Computed values

GaInO7Zn4 (P63/mmc), +2.4% (0001) biaxial strain
functional: DFT (PBEsol)
average volume per atom: 12.1 A^3/atom

IrMo6Pt (Pm-3)
functional: PET-OMAD-S (machine-learned potential)
average volume per atom: 15.1 A^3/atom

Ba2AgAuO4 (C2/m)
functional: DFT (r2SCAN)
average volume per atom: 18.0 A^3/atom

Al3Ru4Ta (P4/mmm)
functional: DFT (PBEsol)
average volume per atom: 13.8 A^3/atom

Ti3In (Pm-3m)
functional: DFT (LDA)
average volume per atom: 16.7 A^3/atom

Lu3MgO (Pm-3m)
functional: HISS
average volume per atom: 21.0 A^3/atom

Ag2ZnCl4 (I-4)
functional: r2SCAN+SOC
average volume per atom: 25.5 A^3/atom

Br2Cl2I4KRb3 (P1)
functional: hybrid DFT (HSE06)
average volume per atom: 44.4 A^3/atom

As4S5 (P21/m), at 4 GPa
functional: rVV10
average volume per atom: 22.2 A^3/atom
experiment: As4S5 (P21/m) at ambient pressure: volume 25.17 Å³/atom (diffraction)

Sn2Ge3Se2S3 (Cm)
functional: PET-OMat-S (machine-learned potential)
average volume per atom: 24.2 A^3/atom

BeHgTe3Zn (Cc)
functional: hybrid DFT (HSE06)
average volume per atom: 28.3 A^3/atom

AuBaIrNi (R3m)
functional: r2SCAN+rVV10
average volume per atom: 22.6 A^3/atom

O8PSr3V (R3m)
functional: HISS
average volume per atom: 13.3 A^3/atom

CuPd2Ta (I4/mmm)
functional: optB88-vdW
average volume per atom: 14.9 A^3/atom

AlN2Sc (P3m1), [11-20] axis strained uniaxially by -1.5%
functional: OFR2
average volume per atom: 12.3 A^3/atom

L21 Ru2SiV, at 2.5 GPa
functional: r2SCAN-L
remark: not the ground state
average volume per atom: 12.9 A^3/atom